Cd3S2Se [Pmn21, no. 31] by r²SCAN+D4 -> calculated widest band gap in the vicinity of the Fermi level 1.221 eV, calculated E_LUMO − E_HOMO 1.221 eV
AgTl3Te2 [P21/c, no. 14] by HSE06 -> calculated widest band gap in the vicinity of the Fermi level 1.056 eV, calculated E_LUMO − E_HOMO 1.056 eV
NaInSi2O6 [C2/c], B substituting for Si, 1 in 8 by r²SCAN+rVV10 -> calculated widest band gap in the vicinity of the Fermi level 3.372 eV, calculated E_LUMO − E_HOMO 1.086 eV
Cd2Zn3Te5 [Cm, no. 8], Ga replacing Cd (site 2 of 2), sublattice concentration 1/6 by PBEsol (remark: doubtful: the moment doesn't fit the electron count, so bands are partly filled on this k-mesh) -> calculated widest band gap in the vicinity of the Fermi level 0.655 eV, calculated E_LUMO − E_HOMO 0.000 eV [measured: Cd0.4Zn0.6Te (alloy, zincblende, F-43m): optical gap 1.7 eV (film, direct, thermally evaporated, annealed at 400 C in Ar, UV-VIS-NIR spectroscopy)]
CsRbMg2Sb2 [P4mm, no. 99], Bi replacing Mg, sublattice concentration 1/16 by HSE06 -> calculated widest band gap in the vicinity of the Fermi level 1.298 eV, calculated E_LUMO − E_HOMO 0.000 eV
ScAgH4Cr2O10 [P-1] by N12-SX -> calculated widest band gap in the vicinity of the Fermi level 2.504 eV, calculated E_LUMO − E_HOMO 2.504 eV
Cd2GeAs4 [Pnma, no. 62], B replacing Ge, sublattice concentration 1/4 by HSE06 (remark: doubtful) -> calculated widest band gap in the vicinity of the Fermi level 0.506 eV, calculated E_LUMO − E_HOMO 0.000 eV
NbAsO5 [P4/n, no. 85], Hf replacing Nb, sublattice concentration 1/4 by HSE06 -> calculated widest band gap in the vicinity of the Fermi level 3.063 eV, calculated E_LUMO − E_HOMO 1.870 eV, net spin magnetisation per cell 1 Bohr magnetons, largest single-site spin moment (m_max) 0.710 Bohr magnetons
BiAlB2O6 [C2, no. 5], Zn replacing Al, sublattice concentration 1/4 by PBE0 -> calculated widest band gap in the vicinity of the Fermi level 4.649 eV, calculated E_LUMO − E_HOMO 1.478 eV, net spin magnetisation per cell 1 Bohr magnetons, largest single-site spin moment (m_max) 0.232 Bohr magnetons
chalcopyrite AgAlS2 by HSE06 -> calculated widest band gap in the vicinity of the Fermi level 3.156 eV, calculated E_LUMO − E_HOMO 3.156 eV [measured: band gap 3.13 eV (single crystal, room-temperature gap)]
HgZn3Se4 [P3m1, no. 156], neutral Se vacancy (site 2 of 4), 32-atom supercell by DD-PBE0 -> calculated widest band gap in the vicinity of the Fermi level 1.417 eV, calculated E_LUMO − E_HOMO 1.417 eV
RbPS3 [Immm, no. 71] by HSE06 -> calculated widest band gap in the vicinity of the Fermi level 2.903 eV, calculated E_LUMO − E_HOMO 2.903 eV
K5AgO2Cl2 [Cmmm, no. 65], neutral K vacancy (13-fold site), 30-atom supercell by DD-r²SCANH -> calculated widest band gap in the vicinity of the Fermi level 2.421 eV, net spin magnetisation per cell 1 Bohr magnetons, largest single-site spin moment (m_max) 0.687 Bohr magnetons
Li2H4O2BrI [Pmm2, no. 25] by r2SCAN -> calculated widest band gap in the vicinity of the Fermi level 4.527 eV, calculated E_LUMO − E_HOMO 4.527 eV
In3Al3P5Sb [Pm, no. 6], Pb replacing In (next to 4 P), sublattice concentration 1/6 by GAM -> calculated widest band gap in the vicinity of the Fermi level 0.563 eV, calculated E_LUMO − E_HOMO 0.000 eV
lithium niobite (LiNbO2), Si replacing O, sublattice concentration 1/16 by evGW@r²SCAN -> calculated widest band gap in the vicinity of the Fermi level 1.176 eV, calculated E_LUMO − E_HOMO 0.588 eV